Computed values

Task: estimate the r²SCAN result for Y₂RuIr₃ (space group R3̄m).
Answer: magnetic moment 0.1 μB/atom

Q: What does r²SCAN+rVV10 give for BaNiC₂ (space group P4/mmm)?
A: The formation energy is -0.1 eV/atom.

Task: estimate the HSE06 result for Li2SrCaCuPN4 (space group P21).
Answer: magnetic moment 0.0 μB/atom

Q: What does HSEsol give for BaH₂ (space group Fm3̄m)?
A: The volume is 20 Å³/atom.
Measurements on BaH2 (Pnma) find a volume of 18.54 Å³/atom (diffraction).

Q: What does TASK give for B6O (space group R-3m)?
A: The computed excess of the least direct gap over the band gap in TASK is 0.00 eV.

Q: What does r²SCAN give for NaCl-type TmP (remark: 4f levels left out)?
A: The computed band gap is 0.0 eV.

Task: estimate the r²SCAN result for CaCu₂(BO₃)₂ (space group I4̄2m).
Answer: magnetic moment 0.0 μB/atom

Task: estimate the r²SCAN result for HgIn₃Ge₃SbO₁₄ (space group R3̄m).
Answer: bulk modulus 211 GPa

Task: estimate the G0W0 with spin-orbit coupling result for Y₄O₄TeF₂ (space group R3̄m).
Answer: computed band gap 2.1 eV

Q: What does r²SCAN give for MgAl4As4S (space group R3m)?
A: The density is 3.37 g/cm³, the energy above competing phases is 26 meV/atom and the cohesive energy is 3.86 eV/atom.

Task: estimate the r²SCAN result for the (110) surface of Co2CrGe (space group Fm-3m).
Answer: adsorption energy of whole NH3 in r2SCAN -1.10 eV

Task: estimate the r²SCAN+U+rVV10 result for AgV₂O₆ (010) (space group P1̄).
Answer: ionization potential 8.2 eV

Task: estimate the r²SCAN result for Ti₆PtCd (space group Pm3̄).
Answer: formation energy -0.3 eV/atom

Task: estimate the HSE06 result for ordered SnSe₀.₅S₀.₅ (space group R3m).
Answer: computed least direct gap 0.72 eV and computed band gap with spin-orbit coupling 0.61 eV

Task: estimate the r²SCAN result for Ni₂RuRe₃O₁₁F (space group P1̄).
Answer: bulk modulus 199 GPa

Task: estimate the r²SCAN+rVV10 result for BaLa₇Sb₆ (space group P2₁).
Answer: density 6.55 g/cm³, energy above competing phases 28 meV/atom, cohesive energy 4.79 eV/atom and states at Fermi level 0.97 per eV per atom

Task: estimate the r²SCAN+rVV10 result for Li₂Ca₆Mg₃ZrS₁₂ (space group Cm).
Answer: volume 20 Å³/atom

Q: What does r²SCAN+rVV10 give for ordered Rb₀.₅Li₀.₅CaI₃ (space group P1̄)?
A: The volume is 42 Å³/atom.

Q: What does r²SCAN give for TaFeAs (space group F4̄3m)?
A: The volume is 15 Å³/atom.

Task: estimate the HSE06+D3 result for K5SbTe (space group P63/mmc).
Answer: magnetic moment 0.0 μB/atom

Task: estimate the r²SCAN result for Sr₂TaO₃N (space group Imm2).
Answer: volume 15 Å³/atom

Q: What does r²SCAN give for Ca₂Pd₃Ag₁₄ (213̄1) (space group R3̄m)?
A: The surface energy is 1.0 J/m2.

Q: What does HSE06 give for La₂ScGaO₆ (space group P2₁/c)?
A: The computed band gap is 6.2 eV.

Q: What does r²SCAN+U give for Tl₂WO₆ (space group P321)?
A: The computed band gap is 1.4 eV.